Q: What does r2SCAN meta-GGA give for the (017) surface of Ta2MnB4 [Immm]?
A: The E_vac − EF is 4.47 eV.

Task: estimate the r2SCAN meta-GGA result for the (210) surface plane of Zn2PtSc [Fm-3m].
Answer: E_vac − EF 4.03 eV

Task: estimate the r2SCAN+rVV10 result for the (10-12) surface plane of ordered Sr0.5Ca0.5AuAs [P-3m1].
Answer: E_vac − EF 3.53 eV

Q: What does r2SCAN meta-GGA give for the (100) surface plane of Ir8Ru8Sc6Si7 [Fm-3m]?
A: The E_vac − EF is 4.48 eV.

Task: estimate the r2SCAN meta-GGA result for the (105) surface of Ni2Pd2Cu [I4/mmm].
Answer: E_vac − EF 4.81 eV

Q: What does r2SCAN+rVV10 give for the (0001) surface plane of 1T-VSe2?
A: The E_vac − EF is 5.40 eV.
Experimentally, VSe2 (P-3m1) has a work function of 5 eV (film, 1 layer, 300 K, synchrotron photoemission).

Task: estimate the r2SCAN meta-GGA result for the (111) surface plane of Al2RhFe [Pmmn].
Answer: E_vac − EF 4.76 eV

Task: estimate the r2SCAN meta-GGA result for the (02-21) surface plane of Co9NbTa2 [R-3m].
Answer: E_vac − EF 4.70 eV

Q: What does DFT (PBEsol) give for the (210) surface plane of Mn4VNb [F-43m] (no spin)?
A: The E_vac − EF is 4.35 eV.

Task: estimate the r2SCAN meta-GGA result for the (211) surface plane of Fe4ZrSi2 [Pnnm].
Answer: E_vac − EF 4.30 eV

Q: What does r2SCAN meta-GGA give for the (101) surface plane of IrNiY2 [P21/m] (no spin)?
A: The E_vac − EF is 3.15 eV.

Task: estimate the r2SCAN meta-GGA result for the (10-10) surface plane of FeRe2B [P63/mmc].
Answer: E_vac − EF 4.87 eV